Relaxed structures from a DFT study of Cr on Sc's site in Sc2O3 (Ia-3)

They can include metastable forms and reference structures, such as a clean host or a free molecule. Learned potentials proposed many of the starting structures, and made any amorphous part.

A periodic cell (CrO48Sc31, charge -2, net moment 3 μB), relaxed in HSE06:
80
Lattice="0 0 -9.8336 0 9.8336 0 9.8336 0 0" pbc="T T T"
Sc 7.393 2.094 -9.816
Sc 7.377 7.027 -9.82
O 3.517 1.295 -8.898
O 6.296 3.63 -8.896
O 1.383 6.214 -8.902
O 8.348 8.505 -8.812
O 8.806 1.463 -8.48
O 0.933 3.528 -8.548
O 5.842 6.312 -8.544
O 3.968 8.45 -8.547
O 1.26 8.909 -8.478
O 6.175 0.934 -8.436
O 3.621 3.989 -8.445
O 8.538 5.834 -8.448
Sc 9.808 7.407 -7.753
Sc 4.905 2.46 -7.741
Sc 2.791 0.002 -7.399
Sc 7.727 0.01 -7.383
Sc 2.085 4.922 -7.385
Sc 7.01 4.916 -7.379
Sc 9.813 2.455 -7.023
Sc 4.911 7.386 -7.022
O 1.282 0.941 -6.32
O 8.535 3.987 -6.305
O 3.619 5.858 -6.312
O 6.196 8.9 -6.297
O 3.971 1.392 -6.215
O 5.847 3.527 -6.208
O 0.928 6.312 -6.218
O 8.897 8.445 -6.19
O 1.389 3.635 -5.854
O 6.3 6.212 -5.857
O 3.511 8.55 -5.868
O 8.441 1.295 -5.821
Sc 4.912 0.003 -4.919
Sc 9.829 0.004 -4.919
Sc 2.451 2.099 -4.925
Sc 7.377 2.82 -4.91
Sc 4.912 4.92 -4.92
Sc 9.828 4.921 -4.92
Sc 2.447 7.021 -4.929
Sc 7.374 7.742 -4.915
O 6.313 1.291 -3.972
O 3.523 3.628 -3.982
O 8.435 6.206 -3.984
O 1.383 8.546 -4.019
O 0.928 1.395 -3.649
O 8.897 3.529 -3.621
O 3.977 6.313 -3.632
O 5.854 8.448 -3.624
O 3.627 0.942 -3.542
O 6.205 3.983 -3.528
O 1.289 5.853 -3.535
O 8.542 8.899 -3.519
Sc 4.914 2.455 -2.817
Sc 0.012 7.385 -2.817
Sc 2.814 4.926 -2.46
Sc 7.738 4.917 -2.454
Sc 2.098 9.83 -2.456
Sc 7.032 0.006 -2.44
Sc 0.015 2.434 -2.086
Sc 4.918 7.381 -2.099
O 8.565 0.931 -1.361
O 1.286 4.007 -1.391
O 6.203 5.853 -1.394
O 1.017 8.378 -1.36
O 3.649 8.907 -1.402
O 5.856 1.391 -1.292
O 3.981 3.528 -1.295
O 8.89 6.313 -1.291
O 1.476 1.336 -1.028
O 8.441 3.627 -0.937
O 3.528 6.211 -0.942
O 6.308 8.545 -0.942
Sc 4.912 0.004 -0.003
Cr 9.829 0.004 -0.003
Sc 2.447 2.813 -0.018
Sc 4.912 4.92 -0.003
Sc 9.829 4.921 -0.003
Sc 2.43 7.747 -0.024

A periodic cell (CrO48Sc31, charge -3, net moment 4 μB), relaxed in HSE06 with forces of up to 0.14 eV/Å left:
80
Lattice="0 0 -9.8336 0 9.8336 0 9.8336 0 0" pbc="T T T"
Sc 2.448 7.74 -9.802
O 3.512 1.282 -8.898
O 6.298 3.628 -8.907
O 1.405 6.162 -8.91
O 8.486 8.55 -8.904
O 8.863 1.42 -8.564
O 5.868 6.321 -8.552
O 0.937 3.512 -8.548
O 4.036 8.443 -8.548
O 6.199 0.933 -8.444
O 3.624 3.976 -8.446
O 8.546 5.851 -8.445
O 1.401 8.747 -8.291
Sc 4.914 2.455 -7.749
Sc 0.022 7.381 -7.735
Sc 7.758 0.004 -7.417
Sc 2.093 4.903 -7.375
Sc 7.017 4.912 -7.383
Sc 2.832 9.809 -7.372
Sc 9.824 2.439 -7.035
Sc 4.93 7.374 -7.015
O 1.288 0.936 -6.313
O 8.551 3.969 -6.334
O 3.63 5.85 -6.314
O 6.216 8.9 -6.313
O 3.992 1.396 -6.202
O 5.852 3.525 -6.211
O 0.939 6.289 -6.199
O 8.9 8.435 -6.204
O 8.438 1.281 -5.858
O 1.386 3.619 -5.851
O 6.313 6.204 -5.854
O 3.529 8.543 -5.845
Sc 4.916 0 -4.919
Sc 9.832 0 -4.92
Sc 2.455 2.087 -4.92
Sc 7.372 2.818 -4.92
Sc 4.916 4.917 -4.918
Sc 9.832 4.917 -4.92
Sc 2.458 7.014 -4.92
Sc 7.377 7.747 -4.919
O 6.302 1.291 -3.994
O 3.517 3.63 -3.984
O 8.447 6.214 -3.988
O 1.392 8.55 -3.982
O 0.931 1.397 -3.637
O 8.892 3.544 -3.639
O 3.979 6.308 -3.627
O 5.839 8.438 -3.637
O 3.615 0.932 -3.526
O 6.202 3.983 -3.526
O 1.282 5.862 -3.506
O 8.544 8.896 -3.525
Sc 4.899 2.459 -2.823
Sc 0.008 7.392 -2.804
Sc 6.999 0.024 -2.467
Sc 2.815 4.921 -2.455
Sc 7.738 4.93 -2.463
Sc 2.072 9.829 -2.421
Sc 9.81 2.452 -2.104
Sc 4.917 7.379 -2.089
O 8.43 1.087 -1.548
O 1.286 3.983 -1.394
O 6.207 5.857 -1.392
O 3.631 8.9 -1.394
O 5.794 1.39 -1.291
O 3.962 3.51 -1.286
O 8.894 6.321 -1.289
O 0.968 8.412 -1.276
O 1.346 1.283 -0.934
O 8.427 3.671 -0.929
O 3.533 6.206 -0.932
O 6.319 8.551 -0.94
Sc 4.916 -0.001 -0.002
Cr 9.831 0 -0.001
Sc 7.383 2.093 -0.036
Sc 2.436 2.803 -0.005
Sc -0.001 4.917 -0.003
Sc 4.915 4.916 -0.002
Sc 7.394 7.03 0

A periodic cell (CrO48Sc31, charge -2, net moment 3 μB), relaxed in HSE06 with forces of up to 0.11 eV/Å left:
80
Lattice="0 0 -9.8336 0 9.8336 0 9.8336 0 0" pbc="T T T"
Sc 7.396 7.033 -9.831
Sc 2.442 7.744 -9.802
O 3.523 1.286 -8.897
O 6.302 3.624 -8.904
O 1.4 6.17 -8.905
O 8.461 8.528 -8.887
O 8.887 1.394 -8.573
O 6.21 0.936 -8.451
O 0.937 3.52 -8.546
O 5.861 6.309 -8.546
O 4.028 8.444 -8.543
O 3.626 3.974 -8.445
O 8.54 5.842 -8.448
O 1.395 8.752 -8.293
Sc 4.919 2.453 -7.743
Sc 0.017 7.38 -7.735
Sc 2.099 4.905 -7.377
Sc 7.019 4.912 -7.386
Sc 2.822 9.812 -7.373
Sc 7.76 9.827 -7.419
Sc 9.83 2.438 -7.043
Sc 4.928 7.375 -7.016
O 1.293 0.938 -6.306
O 8.546 3.973 -6.323
O 3.626 5.851 -6.309
O 6.216 8.897 -6.315
O 3.988 1.396 -6.202
O 5.853 3.528 -6.213
O 0.941 6.29 -6.2
O 8.899 8.437 -6.201
O 8.444 1.287 -5.866
O 1.386 3.618 -5.857
O 6.312 6.204 -5.854
O 3.536 8.537 -5.84
Sc -0.001 -0.001 -4.918
Sc 4.916 0 -4.92
Sc 2.454 2.094 -4.918
Sc 7.375 2.816 -4.924
Sc -0.001 4.916 -4.919
Sc 4.916 4.917 -4.92
Sc 2.457 7.016 -4.916
Sc 7.377 7.74 -4.92
O 6.296 1.296 -3.998
O 3.521 3.629 -3.985
O 8.445 6.215 -3.983
O 1.388 8.544 -3.973
O 0.931 1.397 -3.637
O 8.89 3.542 -3.639
O 3.978 6.304 -3.624
O 5.842 8.438 -3.636
O 3.615 0.936 -3.523
O 6.205 3.982 -3.53
O 1.285 5.861 -3.515
O 8.538 8.896 -3.532
Sc 4.904 2.458 -2.822
Sc 0 7.396 -2.797
Sc 7.009 0.021 -2.466
Sc 2.811 4.92 -2.453
Sc 7.733 4.928 -2.462
Sc 2.07 0.007 -2.42
Sc 9.814 2.453 -2.104
Sc 4.913 7.38 -2.095
O 8.436 1.081 -1.546
O 1.29 3.991 -1.39
O 6.206 5.858 -1.394
O 3.62 8.896 -1.389
O 5.803 1.389 -1.294
O 3.971 3.524 -1.292
O 8.895 6.314 -1.293
O 0.946 8.438 -1.266
O 1.369 1.304 -0.951
O 8.431 3.663 -0.934
O 3.529 6.208 -0.935
O 6.309 8.547 -0.941
Sc 4.915 -0.001 -0.003
Cr 9.832 -0.001 -0.003
Sc 7.39 2.089 -0.036
Sc 2.436 2.799 -0.008
Sc 4.916 4.917 -0.002
Sc 9.831 4.916 -0.002

A periodic cell (CrO48Sc31, charge +3, net moment 2 μB), relaxed in DD-RSH-CAM with forces of up to 0.31 eV/Å left:
80
Lattice="0 0 -9.8336 0 9.8336 0 9.8336 0 0" pbc="T T T"
Sc 7.366 2.092 -9.831
Sc 2.531 2.887 -9.754
O 8.412 8.69 -9.202
O 3.54 1.31 -8.905
O 6.329 3.622 -8.893
O 1.39 6.24 -8.871
O 9.097 1.227 -8.654
O 5.85 6.305 -8.56
O 1.041 9.03 -8.608
O 6.262 0.946 -8.454
O 0.95 3.558 -8.525
O 8.547 5.969 -8.455
O 3.855 8.466 -8.54
O 3.637 3.985 -8.434
Sc 4.952 2.469 -7.719
Sc 0.056 7.289 -7.658
Sc 7.027 4.934 -7.366
Sc 7.716 0.023 -7.327
Sc 2.812 0.056 -7.342
Sc 2.132 4.921 -7.343
Sc 0.058 2.472 -7.011
Sc 4.888 7.37 -7.037
O 1.303 0.934 -6.259
O 8.559 3.978 -6.322
O 3.621 5.866 -6.285
O 8.876 8.455 -6.302
O 6.211 8.895 -6.315
O 3.971 1.383 -6.224
O 5.871 3.54 -6.22
O 0.952 6.299 -6.195
O 8.457 1.299 -5.923
O 1.391 3.613 -5.851
O 6.283 6.217 -5.875
O 3.516 8.549 -5.861
Sc 4.923 -0.001 -4.921
Sc 9.829 -0.001 -4.919
Sc 2.481 2.114 -4.891
Sc 7.361 2.807 -4.941
Sc 0.002 4.908 -4.906
Sc 4.92 4.911 -4.915
Sc 2.481 7.013 -4.891
Sc 7.351 7.71 -4.939
O 6.322 1.278 -3.973
O 3.548 3.61 -3.962
O 8.445 6.21 -3.981
O 1.377 8.523 -3.939
O 8.891 3.517 -3.626
O 3.968 6.288 -3.611
O 5.86 8.445 -3.611
O 8.529 8.893 -3.58
O 3.626 0.929 -3.529
O 0.95 1.36 -3.535
O 6.221 3.959 -3.549
O 1.281 5.857 -3.507
Sc 4.942 2.457 -2.806
Sc 9.775 7.36 -2.819
Sc 2.807 4.893 -2.467
Sc 7.71 4.904 -2.484
Sc 2.122 9.781 -2.547
Sc 7.019 9.779 -2.478
Sc 9.794 2.518 -2.14
Sc 4.888 7.359 -2.117
O 1.3 3.877 -1.373
O 6.196 5.847 -1.404
O 3.572 8.889 -1.384
O 5.931 1.365 -1.295
O 3.984 3.524 -1.275
O 8.898 6.259 -1.307
O 8.661 0.798 -1.249
O 0.772 8.631 -1.229
O 8.45 3.581 -0.953
O 3.5 6.217 -0.944
O 6.29 8.527 -0.91
O 1.255 1.194 -0.663
Cr 0.126 0.161 -0.083
Sc 7.324 6.95 -0.071
Sc 4.907 0.001 -0.002
Sc 0.006 4.909 -0.005
Sc 4.92 4.918 -0.003
Sc 2.437 7.735 -0.019

A periodic cell (CrO48Sc31, charge -2, net moment 1 μB), relaxed in DD-RSH-CAM:
80
Lattice="0 0 -9.8336 0 9.8336 0 9.8336 0 0" pbc="T T T"
Sc 7.388 7.039 -9.829
O 3.525 1.296 -8.895
O 6.291 3.627 -8.897
O 1.381 6.202 -8.901
O 8.419 8.53 -8.858
O 6.192 0.94 -8.452
O 8.844 1.42 -8.519
O 0.936 3.535 -8.543
O 3.616 3.982 -8.452
O 8.535 5.85 -8.455
O 5.856 6.313 -8.545
O 3.988 8.456 -8.542
O 1.314 8.852 -8.416
Sc 4.91 2.462 -7.74
Sc 9.829 7.401 -7.747
Sc 7.741 0.008 -7.404
Sc 2.093 4.918 -7.378
Sc 7.014 4.916 -7.383
Sc 2.8 9.828 -7.392
Sc 9.82 2.447 -7.034
Sc 4.917 7.383 -7.022
O 1.289 0.945 -6.306
O 8.537 3.979 -6.312
O 3.621 5.862 -6.307
O 6.207 8.898 -6.3
O 3.974 1.389 -6.215
O 5.854 3.535 -6.211
O 0.935 6.299 -6.214
O 8.893 8.452 -6.203
O 1.381 3.625 -5.857
O 6.299 6.212 -5.862
O 3.522 8.544 -5.86
O 8.449 1.298 -5.844
Sc 4.912 0.004 -4.92
Sc 9.83 0.003 -4.92
Sc 2.453 2.1 -4.92
Sc 7.375 2.817 -4.916
Sc 4.912 4.921 -4.919
Sc 9.83 4.92 -4.92
Sc 2.449 7.022 -4.924
Sc 7.371 7.741 -4.918
O 6.303 1.296 -3.978
O 3.526 3.629 -3.978
O 8.445 6.216 -3.983
O 1.376 8.542 -3.995
O 0.93 1.389 -3.637
O 8.888 3.541 -3.626
O 3.97 6.306 -3.627
O 5.848 8.453 -3.625
O 3.617 0.942 -3.539
O 6.204 3.978 -3.533
O 1.287 5.863 -3.527
O 8.536 8.896 -3.533
Sc 4.906 2.457 -2.818
Sc 0.003 7.394 -2.805
Sc 2.809 4.923 -2.457
Sc 7.732 4.924 -2.462
Sc 2.082 0.001 -2.435
Sc 7.025 0.012 -2.448
Sc 9.829 2.44 -2.092
Sc 4.916 7.379 -2.099
O 8.51 0.99 -1.424
O 1.288 3.992 -1.384
O 6.208 5.858 -1.387
O 3.631 8.9 -1.388
O 5.836 1.385 -1.298
O 3.969 3.528 -1.294
O 8.889 6.307 -1.295
O 0.981 8.42 -1.32
O 1.404 1.31 -0.98
O 8.442 3.639 -0.939
O 3.532 6.214 -0.944
O 6.299 8.546 -0.944
Sc 4.912 0.004 -0.003
Cr 9.829 0.004 -0.002
Sc 7.391 2.093 -0.004
Sc 2.436 2.803 -0.011
Sc 4.911 4.921 -0.002
Sc 9.828 4.92 -0.002
Sc 2.434 7.748 -0.001

A periodic cell (CrO48Sc31, charge -2, net moment 3 μB), relaxed in DD-RSH-CAM:
80
Lattice="0 0 -9.8336 0 9.8336 0 9.8336 0 0" pbc="T T T"
Sc 2.449 7.731 -9.826
O 3.516 1.292 -8.896
O 6.284 3.632 -8.896
O 1.388 6.183 -8.902
O 8.47 8.564 -8.898
O 6.185 0.94 -8.45
O 8.801 1.476 -8.505
O 0.936 3.528 -8.542
O 3.614 3.977 -8.455
O 8.537 5.864 -8.454
O 5.863 6.316 -8.547
O 4.013 8.454 -8.542
O 1.364 8.797 -8.366
Sc 4.904 2.46 -7.74
Sc 0.014 7.399 -7.74
Sc 7.742 0.022 -7.406
Sc 2.093 4.91 -7.38
Sc 7.016 4.922 -7.384
Sc 2.81 9.819 -7.382
Sc 9.814 2.455 -7.03
Sc 4.924 7.384 -7.021
O 1.286 0.944 -6.308
O 8.534 3.984 -6.309
O 3.621 5.86 -6.308
O 6.213 8.902 -6.304
O 3.978 1.39 -6.209
O 5.854 3.536 -6.215
O 0.939 6.296 -6.213
O 8.892 8.455 -6.212
O 1.378 3.625 -5.853
O 6.299 6.215 -5.86
O 3.533 8.54 -5.856
O 8.445 1.298 -5.837
Sc 4.911 0.003 -4.919
Sc 9.828 0.004 -4.919
Sc 2.448 2.096 -4.921
Sc 7.371 2.821 -4.913
Sc 4.912 4.92 -4.92
Sc 9.828 4.921 -4.92
Sc 2.454 7.02 -4.924
Sc 7.377 7.744 -4.92
O 6.291 1.3 -3.985
O 3.524 3.626 -3.978
O 8.446 6.216 -3.985
O 1.378 8.544 -4.003
O 0.933 1.386 -3.627
O 8.887 3.545 -3.627
O 3.971 6.303 -3.625
O 5.848 8.451 -3.631
O 3.61 0.94 -3.534
O 6.202 3.982 -3.532
O 1.29 5.855 -3.531
O 8.537 8.895 -3.53
Sc 4.902 2.457 -2.818
Sc 0.013 7.385 -2.81
Sc 7.014 0.023 -2.458
Sc 2.809 4.921 -2.455
Sc 7.73 4.929 -2.459
Sc 2.083 9.817 -2.434
Sc 9.809 2.441 -2.099
Sc 4.918 7.382 -2.1
O 8.46 1.043 -1.472
O 1.288 3.976 -1.386
O 6.21 5.865 -1.385
O 3.64 8.902 -1.388
O 5.81 1.386 -1.297
O 3.96 3.524 -1.293
O 8.887 6.313 -1.298
O 1.022 8.365 -1.334
O 1.355 1.276 -0.943
O 8.437 3.659 -0.936
O 3.541 6.208 -0.942
O 6.309 8.548 -0.945
Sc 4.913 0.003 -0.002
Cr 9.829 0.004 -0.002
Sc 7.375 2.11 -0.015
Sc 2.432 2.798 -0.004
Sc 4.913 4.92 -0.004
Sc 9.829 4.921 -0.003
Sc 7.391 7.042 0.001

A periodic cell (CrO48Sc31, charge -3), relaxed in DD-RSH-CAM with forces of up to 0.14 eV/Å left:
80
Lattice="0 0 -9.8336 0 9.8336 0 9.8336 0 0" pbc="T T T"
Sc 0.002 4.871 -9.822
Sc 4.947 4.93 -9.83
Sc 2.429 7.736 -9.825
O 3.509 1.3 -8.874
O 6.307 3.607 -8.906
O 1.401 6.178 -8.889
O 8.436 8.536 -8.828
O 8.85 1.412 -8.543
O 0.971 3.501 -8.537
O 3.627 3.964 -8.453
O 8.55 5.846 -8.483
O 5.766 6.238 -8.488
O 3.965 8.46 -8.523
O 6.189 0.941 -8.446
O 1.318 8.828 -8.406
Sc 9.827 7.388 -7.756
Sc 4.922 2.456 -7.733
Sc 7.748 0.003 -7.418
Sc 2.112 4.909 -7.377
Sc 7.02 4.949 -7.426
Sc 2.798 9.811 -7.383
Sc 9.82 2.451 -7.048
Sc 4.91 7.37 -7.025
O 1.306 0.965 -6.333
O 8.542 3.987 -6.321
O 3.612 5.845 -6.283
O 6.212 8.892 -6.3
O 3.976 1.384 -6.216
O 5.855 3.552 -6.232
O 0.94 6.297 -6.224
O 8.902 8.444 -6.241
O 8.467 1.312 -5.886
O 1.392 3.619 -5.868
O 6.3 6.219 -5.854
O 3.524 8.534 -5.847
Sc 0.022 9.829 -4.966
Sc 4.938 0.008 -4.897
Sc 2.466 2.1 -4.921
Sc 7.378 2.812 -4.937
Sc 0.017 4.94 -4.903
Sc 4.928 4.92 -4.915
Sc 2.419 7.011 -4.887
Sc 7.375 7.755 -4.926
O 6.248 1.349 -4.081
O 3.561 3.603 -3.99
O 8.454 6.237 -3.988
O 1.356 8.54 -3.986
O 0.952 1.391 -3.655
O 8.514 9.028 -3.715
O 8.9 3.538 -3.635
O 1.357 5.76 -3.592
O 3.988 6.292 -3.618
O 5.854 8.448 -3.599
O 3.617 0.928 -3.534
O 6.227 3.98 -3.545
Sc 4.956 2.409 -2.824
Sc 9.618 7.539 -2.678
Sc 2.821 4.9 -2.465
Sc 7.761 4.912 -2.469
Sc 2.081 9.811 -2.442
Sc 7.168 9.609 -2.3
Sc 0.009 2.421 -2.103
Sc 4.918 7.366 -2.082
O 8.53 1.027 -1.439
O 1.321 3.949 -1.377
O 6.243 5.846 -1.392
O 3.6 8.89 -1.39
O 5.85 1.349 -1.294
O 3.993 3.513 -1.303
O 9.036 6.123 -1.329
O 1.019 8.411 -1.295
O 1.409 1.289 -0.989
O 8.451 3.601 -0.941
O 3.545 6.202 -0.943
O 6.13 8.506 -0.81
Sc 7.548 7.159 -0.229
Cr 9.789 9.784 -0.064
Sc 4.878 0.013 -0.01
Sc 7.4 2.075 -0.025
Sc 2.457 2.786 -0.024

A periodic cell (CrO48Sc31, charge -3, net moment 4 μB), relaxed in DD-RSH-CAM with forces of up to 0.11 eV/Å left:
80
Lattice="0 0 -9.8336 0 9.8336 0 9.8336 0 0" pbc="T T T"
Sc 0.001 4.87 -9.824
Sc 4.949 4.929 -9.826
Sc 2.443 7.718 -9.809
O 3.501 1.292 -8.873
O 6.303 3.608 -8.905
O 1.405 6.15 -8.896
O 8.492 8.562 -8.868
O 8.848 1.422 -8.563
O 6.191 0.942 -8.451
O 0.971 3.494 -8.538
O 3.628 3.957 -8.452
O 8.545 5.855 -8.487
O 5.773 6.238 -8.487
O 3.995 8.457 -8.522
O 1.393 8.736 -8.305
Sc 4.917 2.451 -7.734
Sc 0.007 7.368 -7.744
Sc 7.747 0.001 -7.425
Sc 2.116 4.899 -7.377
Sc 7.021 4.948 -7.425
Sc 2.817 9.798 -7.364
Sc 9.822 2.452 -7.053
Sc 4.92 7.367 -7.024
O 1.308 0.964 -6.335
O 8.542 3.983 -6.323
O 3.614 5.845 -6.283
O 8.899 8.44 -6.25
O 6.218 8.896 -6.306
O 3.982 1.385 -6.206
O 5.858 3.549 -6.234
O 0.946 6.287 -6.22
O 8.465 1.309 -5.9
O 1.389 3.616 -5.87
O 6.301 6.218 -5.85
O 3.54 8.527 -5.834
Sc 0.022 9.826 -4.972
Sc 4.939 0.008 -4.894
Sc 2.462 2.1 -4.926
Sc 7.377 2.807 -4.933
Sc 0.018 4.941 -4.905
Sc 4.926 4.916 -4.917
Sc 2.425 7.008 -4.882
Sc 7.378 7.758 -4.926
O 6.246 1.346 -4.073
O 3.557 3.602 -3.986
O 8.466 6.242 -3.998
O 1.358 8.54 -3.976
O 0.951 1.389 -3.656
O 8.512 9.032 -3.726
O 8.896 3.548 -3.643
O 1.356 5.763 -3.59
O 3.993 6.287 -3.611
O 5.842 8.451 -3.606
O 3.61 0.93 -3.53
O 6.227 3.985 -3.545
Sc 4.95 2.414 -2.824
Sc 9.61 7.539 -2.676
Sc 2.814 4.902 -2.462
Sc 7.761 4.926 -2.47
Sc 2.078 9.808 -2.441
Sc 7.145 9.618 -2.327
Sc 9.817 2.437 -2.125
Sc 4.922 7.368 -2.077
O 8.457 1.094 -1.525
O 1.317 3.94 -1.38
O 6.244 5.845 -1.38
O 3.597 8.891 -1.385
O 5.816 1.353 -1.293
O 3.984 3.516 -1.301
O 9.045 6.129 -1.331
O 1.006 8.418 -1.265
O 1.367 1.28 -0.969
O 8.444 3.622 -0.938
O 3.549 6.2 -0.937
O 6.136 8.513 -0.809
Sc 7.55 7.166 -0.239
Sc 7.378 2.087 -0.051
Sc 4.876 0.012 -0.007
Sc 2.453 2.783 -0.019
Cr 9.809 9.815 -0.043

A periodic cell (CrO48Sc31, charge -3, net moment 4 μB), relaxed in DD-RSH-CAM with forces of up to 0.18 eV/Å left:
80
Lattice="0 0 -9.8336 0 9.8336 0 9.8336 0 0" pbc="T T T"
Sc 7.393 7.032 -9.83
Sc 2.451 7.731 -9.817
O 3.516 1.285 -8.895
O 6.291 3.63 -8.899
O 1.399 6.171 -8.905
O 8.472 8.546 -8.891
O 8.83 1.448 -8.528
O 0.939 3.518 -8.545
O 3.616 3.977 -8.455
O 8.544 5.854 -8.452
O 5.867 6.321 -8.549
O 4.024 8.447 -8.544
O 6.194 0.936 -8.447
O 1.386 8.77 -8.332
Sc 4.908 2.461 -7.743
Sc 0.02 7.387 -7.734
Sc 7.75 0.01 -7.41
Sc 2.096 4.903 -7.372
Sc 7.018 4.917 -7.381
Sc 2.824 9.81 -7.375
Sc 9.818 2.448 -7.029
Sc 4.926 7.376 -7.016
O 1.29 0.94 -6.311
O 8.544 3.976 -6.325
O 3.624 5.857 -6.307
O 6.215 8.897 -6.306
O 3.989 1.385 -6.21
O 5.858 3.533 -6.215
O 0.942 6.29 -6.204
O 8.897 8.443 -6.206
O 6.304 6.209 -5.861
O 8.445 1.289 -5.847
O 1.379 3.616 -5.849
O 3.528 8.54 -5.849
Sc 4.915 0 -4.919
Sc 9.831 0 -4.92
Sc 2.458 2.091 -4.923
Sc 7.372 2.82 -4.918
Sc 4.914 4.915 -4.92
Sc 9.832 4.917 -4.92
Sc 2.46 7.015 -4.919
Sc 7.374 7.74 -4.917
O 6.303 1.294 -3.99
O 3.526 3.624 -3.977
O 8.451 6.216 -3.987
O 1.384 8.546 -3.992
O 0.934 1.389 -3.632
O 8.89 3.545 -3.633
O 3.973 6.301 -3.624
O 5.845 8.447 -3.63
O 3.616 0.937 -3.531
O 6.206 3.977 -3.531
O 1.287 5.857 -3.514
O 8.541 8.892 -3.527
Sc 4.905 2.458 -2.822
Sc 0.014 7.384 -2.81
Sc 7.007 0.024 -2.463
Sc 2.815 4.918 -2.456
Sc 7.734 4.929 -2.466
Sc 2.083 9.822 -2.43
Sc 9.811 2.445 -2.103
Sc 4.922 7.373 -2.098
O 8.445 1.062 -1.507
O 1.288 3.978 -1.389
O 6.214 5.858 -1.384
O 3.639 8.897 -1.391
O 5.806 1.385 -1.294
O 3.964 3.512 -1.29
O 8.892 6.314 -1.294
O 1 8.385 -1.31
O 1.36 1.287 -0.949
O 8.434 3.662 -0.933
O 3.542 6.204 -0.938
O 6.315 8.548 -0.944
Sc 4.916 0 -0.002
Cr 9.832 0 -0.003
Sc 7.379 2.103 -0.023
Sc 2.438 2.8 -0.008
Sc 0 4.916 -0.002
Sc 4.916 4.916 -0.003

A periodic cell (CrO48Sc31, charge -2, net moment 3 μB), relaxed in DD-RSH-CAM:
80
Lattice="0 0 -9.8336 0 9.8336 0 9.8336 0 0" pbc="T T T"
Sc 7.391 7.033 -9.826
Sc 2.448 7.734 -9.804
O 3.52 1.286 -8.895
O 6.293 3.624 -8.899
O 1.391 6.171 -8.905
O 8.459 8.521 -8.869
O 8.867 1.399 -8.562
O 6.21 0.939 -8.456
O 0.939 3.517 -8.544
O 3.621 3.973 -8.451
O 8.539 5.842 -8.455
O 5.862 6.303 -8.542
O 4.028 8.45 -8.541
O 1.397 8.745 -8.301
Sc 4.914 2.452 -7.745
Sc 0.017 7.376 -7.724
Sc 2.098 4.904 -7.379
Sc 7.02 4.913 -7.385
Sc 2.824 9.807 -7.37
Sc 7.749 9.829 -7.41
Sc 9.824 2.441 -7.038
Sc 4.928 7.376 -7.019
O 1.293 0.939 -6.309
O 8.54 3.97 -6.317
O 3.623 5.855 -6.304
O 6.216 8.892 -6.305
O 3.987 1.388 -6.207
O 5.857 3.532 -6.217
O 0.945 6.282 -6.201
O 8.898 8.445 -6.201
O 8.447 1.291 -5.863
O 1.38 3.615 -5.859
O 6.305 6.208 -5.857
O 3.541 8.534 -5.844
Sc 4.915 -0.001 -4.919
Sc 9.832 0 -4.92
Sc 2.453 2.093 -4.922
Sc 7.375 2.816 -4.92
Sc 4.915 4.916 -4.919
Sc 9.831 4.917 -4.92
Sc 2.456 7.019 -4.917
Sc 7.379 7.74 -4.918
O 6.29 1.3 -3.995
O 3.524 3.625 -3.981
O 8.452 6.218 -3.978
O 1.382 8.543 -3.976
O 0.934 1.387 -3.637
O 8.887 3.552 -3.637
O 3.974 6.301 -3.623
O 5.846 8.444 -3.632
O 3.615 0.942 -3.533
O 6.208 3.979 -3.534
O 1.291 5.861 -3.522
O 8.539 8.892 -3.529
Sc 4.903 2.458 -2.82
Sc 0.008 7.391 -2.799
Sc 7.007 0.026 -2.469
Sc 2.812 4.922 -2.452
Sc 7.733 4.928 -2.459
Sc 2.084 0.002 -2.428
Sc 9.814 2.456 -2.114
Sc 4.916 7.381 -2.095
O 8.434 1.088 -1.538
O 1.294 3.99 -1.385
O 6.21 5.861 -1.387
O 3.623 8.895 -1.381
O 5.803 1.383 -1.298
O 3.968 3.529 -1.297
O 8.891 6.316 -1.294
O 0.963 8.435 -1.276
O 1.373 1.312 -0.97
O 8.44 3.662 -0.933
O 3.539 6.21 -0.938
O 6.311 8.547 -0.945
Sc 4.917 0 -0.002
Cr 9.832 0 -0.002
Sc 7.382 2.099 -0.036
Sc 2.44 2.801 -0.011
Sc 0 4.917 -0.003
Sc 4.915 4.916 -0.003
